DFT results

DFT-LDA run on Pd1 Ru1 Zn2 in Pmm2, biaxially strained by +1% in the (010) plane finished: lattice parameter a = 2.680 Å, b-axis length = 4.100 Å, c-axis lattice parameter = 4.917 Å, density ρ = 10.40 g/cm3, average nearest-neighbor distance = 2.587 Å, minimum distance from Pd to its nearest neighbors = 2.602 Å
PET-OMAD-S (machine-learned potential) run on kesterite Cu2ZnSnSe4 in I-4, under uniaxial strain of -3% in the [001] direction finished: cell volume per atom = 22 Å³ per atom; vs lab value: unstrained Cu2ZnSnSe4 (I-42m): volume 22.93 Å³/atom (diffraction)
DFT (PBEsol) run on Ga in R-3m finished: average DOS within approximately ±0.4 eV of the Fermi level = 0.273 states/eV per atom
DFT (PBEsol) run on C2 Nb1 Sb1, free-standing 2D crystal, uniaxial ΔL/L_0 = -1.2% along the in-plane direction orthogonal to a shortest lattice vector finished: electron effective mass = 0.27 mₑ